Computed values

With r²SCAN, we obtain for the neutral Cr_Ti defect in C1 Cr1 N2 Ti2 (space group Immm, No. 71) (supercell of 30 atoms) a mean outward shift of the defect site's first shell of neighbours of -0.013 Å and a largest shift of a host atom of 0.039 Å. Calculations on a neutral Y vacancy in Ca3Y (space group P4/nmm) (32-atom cell) with GGA-PBEsol yield a density of states within about 0.4 eV of the Fermi level of 1.351 states/eV per atom. With r²SCAN, we obtain for a neutral Pt vacancy in TiFePt2 (space group P4/mmm) (32-atom cell) (remark: doubtful) a density of states within about 0.4 eV of the Fermi level of 0.470 states/eV per atom, a spin polarisation near the Fermi level of -62.53 %, a net spin moment of the cell of 15.09 μB and a largest spin moment on one atom of 2.877 μB. Calculations on a Mo4 Si3 V1(1 0 1) slab (space group I4/mcm, No. 140) (4.3-Å-thick slab) with GGA-PBEsol yield a calculated band gap of 0.00 eV. With DD-RSH-CAM, we obtain for the Sb_Zn defect (site 1 of 2) in ordered Cd₀.₂₅Zn₀.₇₅S (space group P-4m2, No. 115) (1-in-12 replacement) a calculated gap between filled and empty levels of 1.229 eV, a net spin moment of the cell of 1 μB and a largest spin moment on one atom of 0.300 μB. Calculations on the neutral Va_Ga defect (site 3 of 3) in As5 Ga6 P1 (space group P31m, No. 157) (36-atom host supercell, chemical potentials taken from the elemental phases) with PET-OMat-S (machine-learned potential) yield a defect formation energy of 2.96 eV. Calculations on Ag2HgSnSe4 (space group Pmn21) with r²SCAN yield a lattice constant a of 8.469 Å, a lattice constant b of 7.499 Å and a lattice constant c of 7.103 Å. As measured, it has a = 8.461, b = 7.34, c = 6.99 Å (diffraction, on the paper's own axes). Calculations on a Ge1 Rh2 Zn1(1 1 0) slab (space group P4/mmm, No. 123) (8.5-Å-thick slab) with r²SCAN+D3(BJ)-ATM yield a surface energy of 1.45 J/m². Calculations on the (110) surface of LiAlSe2 (space group I-42d) (10.3 Å film) with LAK yield an electron affinity of 3.07 eV. With TPSS, we obtain for Br1 Nb4 Pt4 S15 (space group P3m1, No. 156) a density of states within about 0.4 eV of the Fermi level of 0.327 states/eV per atom. Calculations on LaAg2Zn2 (space group I4/mmm) with MACE-MPA-0 (machine-learned potential) yield a lowest optical phonon at the zone centre (negative if imaginary) of 66.90 cm⁻¹. With HISS, we obtain for a Cr1 P1 Pd1(10-10) slab (space group P-62m, No. 189) (5.5-Å-thick slab) (remark: doubtful: it includes the strain energy of another functional's geometry) a surface energy of 1.28 J/m².